## KCN (R3m), at 5 GPa
r2SCAN results
volume: 16.3 Å³ per atom

## Zr2SnSSe5 (Cm), biaxial ε∥ = -0.8%, (001) plane
BEEF-vdW results
volume: 28.1 Å³ per atom

## Cd5HgO6 (C2/m), +0.8% biaxial strain in the (001) plane
PBEsol results
volume: 13.3 Å³ per atom

## TaMoAuAl5 (Pmm2)
HSE06 results
volume: 15.5 Å³ per atom

## Zr3SiP (Cmcm)
PBEsol results
volume: 19.2 Å³ per atom

## ScCsTe2O8 (P-3m1)
MACE-MPA-0 (machine-learned potential) results
volume: 22.1 Å³ per atom

## CsRbNbCl4Br2 (I-4m2), [001] axis strained uniaxially by -1.5%
r2SCAN results
volume: 31.1 Å³ per atom

## inverse Heusler Fe2CoSi
PBEsol results
volume: 10.6 Å³ per atom

## C10H6Te2 (P-1)
rVV10 results
volume: 12.6 Å³ per atom
measured: volume = 13.11 Å³/atom (298 K, diffraction)

## MgSn2I6 (C2/m)
rev-vdW-DF2 results
volume: 39.0 Å³ per atom

## HfTaV2O6 (R3), external pressure of 15 GPa
r2SCAN results
volume: 10.6 Å³ per atom

## CrAu2Ni (I-4m2), [110] axis strained uniaxially by -3.6%
PBEsol results
volume: 14.2 Å³ per atom

## PbBiAsO5 (P-1)
HSE06 results
volume: 16.8 Å³ per atom

## Rb2LiAuH6 (I4/mmm), [100] axis strained uniaxially by +0.5%
PBEsol results
volume: 15.3 Å³ per atom

## NiAuIn (Imma)
WC results
volume: 18.1 Å³ per atom

## ZrVN2 (P3m1)
PBEsol results
volume: 10.1 Å³ per atom